* Hf2ZrS4Te2 (P-3m1): r2SCAN+rVV10 lattice constant a 3.743 Å, lattice constant c 18.64 Å, density 6.107 g/cm³, mean distance to the nearest neighbour 2.624 Å
* IrAsTe (Pca21, No. 29): DFT-HSE06 calculated smallest direct gap 1.952 eV, median energy of the optical transitions 4.600 eV
* AuAg (Pmma, No. 51): HISS density of states within about 0.2 eV of the Fermi level 0.228 states/eV per atom, mean Fermi velocity 14.31 10⁵ m/s
* Mn2CaO5 (Pmmn, No. 59), under uniaxial strain of +3% in the [001] direction, other dimensions fixed: M06-SX calculated smallest direct gap 2.467 eV, largest spin moment on one atom 3.007 μB
* tantalum digermanide (TaGe2) (Pnma, No. 62), +0.5% axial strain in the [100] direction: DFT-PBEsol volume 16.6 Å³/atom; vs expt.: unstrained TaGe2 (P6222): volume = 15.79 Å³/atom (diffraction)
* Ge3Si3N8 (P-6, No. 174): PET-OMAD-S (machine-learned potential) bulk modulus 204 GPa
* GaAlCu2Y (I4mm, No. 107): SevenNet-l3i5 (machine-learned potential) volume 17.4 Å³/atom
* Ag2As2SeS (Pc, No. 7): rev-vdW-DF2 density of states within about 0.4 eV of the Fermi level 0.440 states/eV per atom
* Ga3In5As8 (Pm, No. 6): revPBE0 (remark: doubtful: it includes the strain energy of another functional's geometry) energy relative to the Pmm2 order with 38% unlike pairs 4.399 meV/atom
* NaCl-type uranium monobismuthide: PBEsol+SOC calculated band gap 0.00 eV
* VS (P63mc): DFT-r2SCAN calculated band gap 0.00 eV
* BiAlRbH (R3m, No. 160): RPA@r2SCAN formation energy -0.37 eV/atom
* NiCo2TiO6 (R3): DFT-HSE06 formation energy -1.88 eV/atom
* BaRh2B2 (I4/mmm): DFT (LDA) density of states within about 0.2 eV of the Fermi level 0.248 states/eV per atom
* CoCu2I4 (Fmm2, No. 42): DFT-PBEsol (remark: doubtful: the gap is so narrow that the bands may be inverted) hole mass (harmonic mean over directions) 0.704 m_e
* Cd5Mg2STe6 (Cm, No. 8), +2% axial strain in the [010] direction: M06 calculated band gap 2.17 eV
* Ga2ZnV (I-4m2, No. 119), +1.2% axial strain in the [001] direction: DFT-PBEsol calculated band gap 0.00 eV
* silver cyanide (AgCN) (R3m, No. 160): DFT (LDA) (remark: doubtful: it relaxed to a cell whose proportions differ from the given one's by over 8%) mean electron effective mass 0.48 m_e
* AlIn3Sc2N6 (P3m1, No. 156): MS2 (remark: doubtful: it includes the strain energy of another functional's geometry) formation energy -0.73 eV/atom
* Hg2ZnMgTe4 (I-42m, No. 121), biaxially strained by +2% in the (001) plane: MACE-MPA-0 (machine-learned potential) energy relative to the unstrained cell 3.465 meV/atom, mean in-plane stress, positive in tension 0.793 GPa
* carbon dioxide-III, under 2 GPa pressure: r2SCAN+D4 hole mass (harmonic mean over directions) 2.330 m_e
* PtRb2C6N6 (P-31m, No. 162): DFT-PBEsol volume 23.2 Å³/atom
* In2Ga3Sb5 (Cm): vdW-DF2 volume 35.7 Å³/atom
* TaSTe (F-43m): DFT-HSE06 formation energy -0.75 eV/atom
* Co3Ti4Nb2 (P-3m1, No. 164): DFT-PBEsol density of states within about 0.2 eV of the Fermi level 1.140 states/eV per atom, spin polarisation near the Fermi level -6.13 %, largest spin moment on one atom 0.674 μB
* Pt5CoFe (R3m, No. 160), +0.5% axial strain in the [0001] direction: DFT-PBEsol net magnetic moment 0.89 μB/atom
* AmOI, sheet: DFT-r2SCAN (remark: doubtful) density of states within about 0.2 eV of the Fermi level 0.463 states/eV per atom, spin polarisation near the Fermi level 100 %
* H8NC3Cl (P21/c, No. 14), +2.4% axial strain in the [010] direction: DFT-HSE06 calculated band gap 6.95 eV
* C9H5N (P-1, No. 2): rVV10 hole mass (harmonic mean over directions) 2.870 m_e
* BeGa2Te4 (I-4), -1% biaxial strain in the (001) plane: PET-OMat-S (machine-learned potential) energy relative to the unstrained cell 1.147 meV/atom, mean in-plane stress, positive in tension -0.638 GPa
* B5P2AsSb2 (Imm2): vdW-DF hole mass (harmonic mean over directions) 0.249 m_e
* Mn2CoGe (F-43m), at 4 GPa: DFT-HSE06 (remark: doubtful: the run may have ended in a false, metastable or unconverged electronic or spin state) density of states within about 0.2 eV of the Fermi level 0.142 states/eV per atom, spin polarisation near the Fermi level 90.05 %, largest spin moment on one atom 3.966 μB